First-principles data

Calculations on Hf<sub>2</sub>SnSe<sub>5</sub>Te [Cm, #8] with r2SCAN+rVV10+SOC yield a density of states within about 0.4 eV of the Fermi level of 0.151 states/eV per atom.
With SevenNet-0 (machine-learned potential), we obtain for TaRuAl intermetallic [P-62m, #189] a formation energy of -0.52 eV/atom.
With r2SCAN+D3(BJ), we obtain for rhombohedral Bi2Te3 [R-3m] (at 6 GPa) a lowest optical phonon at the zone centre (negative if imaginary) of 49.43 cm⁻¹, a mean lattice thermal conductivity at 300 K of 4.079 W/(m K), a lattice thermal conductivity across the c axis at 300 K of 4.084 W/(m K), a lattice thermal conductivity along the c axis at 300 K of 4.069 W/(m K) and a mean lattice thermal conductivity at 300 K with a single isotope of each element of 4.124 W/(m K). Experiment gives Bi2Te3 (R-3m) a thermal conductivity of 2 W/(m K) (single crystal, 2.3e+19 carriers per cm³, in the basal plane, 300 K, n-type). Experiment gives Bi2Te3 (R-3m) at ambient pressure a thermal conductivity of 0.016 W/(cm K). Experiment gives Bi2Te3 (rhombohedral, R-3m) at ambient pressure a thermal conductivity of 0.7 W/(m K) (along c, approximate value).
With SevenNet-0 (machine-learned potential), we obtain for the scandium tin nitride Sc<sub>2</sub>SnN [R-3m, #166] a volume of 17.2 Å³/atom.
With EAM (force field), we obtain for MgAg<sub>2</sub>Cu intermetallic [I4/mmm, #139] (-2.4% (110) biaxial strain) a volume of 16.7 Å³/atom.
Calculations on orthorhombic LaScO<sub>3</sub> (+1.6% (001) biaxial strain) with r2SCAN+SOC yield an energy relative to the unstrained cell of 5.587 meV/atom and a mean in-plane stress, positive in tension of 4.111 GPa.
Calculations on hcp Ni [P63/mmc] (+3% shear strain between [1-100] and [11-20]) with GGA-PBEsol (remark: without LO-TO splitting) yield a highest zone-center phonon frequency of 307 cm-1.
With r2SCAN+rVV10, we obtain for V4SnN2O [P-6m2] a density of states within about 0.2 eV of the Fermi level of 0.800 states/eV per atom.
With r²SCAN, we obtain for LaGd<sub>2</sub>In<sub>3</sub> intermetallic [P4/mmm, #123] a transverse speed of sound in a polycrystal of 1.952 km/s and an elastic Debye temperature of 213.1 K.
Calculations on Mg5ZnS3Se3 [R3] with MACE-MPA-0 (machine-learned potential) yield a shear modulus (Hill average) of 18.59 GPa, a Young's modulus (Hill average) of 49.64 GPa, an elastic constant C11 of 78.05 GPa, an elastic constant C12 of 44.15 GPa, an elastic constant C13 of 33.40 GPa and an elastic constant C33 of 75.07 GPa.
With vdW-DF2, we obtain for GaB<sub>2</sub>N<sub>2</sub>P [I-4m2, #119] a hole mass (harmonic mean over directions) of 0.401 m_e, a shear modulus (Hill average) of 96.98 GPa, a Young's modulus (Hill average) of 246.5 GPa, an elastic constant C11 of 392.1 GPa and an elastic constant C12 of 27.12 GPa.
With DFT-LDA, we obtain for the gold silver tin antimonide Au<sub>2</sub>Ag<sub>2</sub>SnSb [I4mm, #107] a density of states within about 0.2 eV of the Fermi level of 0.365 states/eV per atom.
Calculations on antiperovskite Y<sub>3</sub>AlC with HSE yield a volume of 23.3 Å³/atom.
With TPSS, we obtain for L10 NiFe [P4/mmm] (+3.6% shear strain between [001] and [100]) a net magnetic moment of 1.63 μB/atom. In the lab, unstrained Fe0.5Ni0.5 (alloy, Fm-3m) shows a saturation moment per atom of 1.65 μB (magnetisation).
Calculations on AgAlO2 [Pna21] with optPBE-vdW yield a formation energy of -2.12 eV/atom.
Calculations on PbCdSn2Se4 [C2/m] with r²SCAN yield a hole mass (harmonic mean over directions) of 0.185 m_e.
With LAK, we obtain for the francium cesium copper fluoride Fr<sub>2</sub>CsCuF<sub>6</sub> [Fm-3m, #225] a largest spin moment on one atom of 1.191 μB.
Calculations on W2MnCr3 [Amm2] with MACE-MPA-0 (machine-learned potential) yield a volume of 13.3 Å³/atom.
With PET-OMAD-S (machine-learned potential), we obtain for Li<sub>2</sub>MgPbSe<sub>3</sub>S [P1, #1] (remark: without LO-TO splitting) a highest zone-center phonon frequency of 378 cm-1.
Calculations on Ba<sub>2</sub>IrCu intermetallic [R3m, #160] (external pressure of 1 GPa) with r²SCAN (remark: without LO-TO splitting) yield a highest zone-center phonon frequency of 194 cm-1.
With GGA-PBEsol, we obtain for matlockite-type BaFCl [P4/nmm, #129] ([001], [110] shear strain component = +1.2%) a lowest optical phonon at the zone centre (negative if imaginary) of 80.24 cm⁻¹, a mean electronic relative permittivity of 3.068 and a long-wavelength refractive index (mean over directions) of 1.752. In experiments on unstrained BaFCl (tetragonal, P4/nmm), the refractive index is 1.64 (at 589 nm, single index listed).
With r²SCAN, we obtain for MgScAu2Si2 [P-6m2] a lattice constant a of 4.190 Å, a lattice constant c of 6.894 Å, a density of 8.226 g/cm³ and a mean distance to the nearest neighbour of 2.596 Å.
Calculations on KCoTe2 [R3m] with GGA-PBEsol yield a shear modulus (Hill average) of 25.48 GPa, a Young's modulus (Hill average) of 64.50 GPa, an elastic constant C11 of 98.54 GPa, an elastic constant C12 of 34.80 GPa, an elastic constant C13 of 23.96 GPa and an elastic constant C33 of 63.46 GPa.
Calculations on Ca<sub>2</sub>H<sub>2</sub>BrI [P4mm, #99] with r2SCAN+D3(BJ) yield a mean electron effective mass of 0.60 m_e.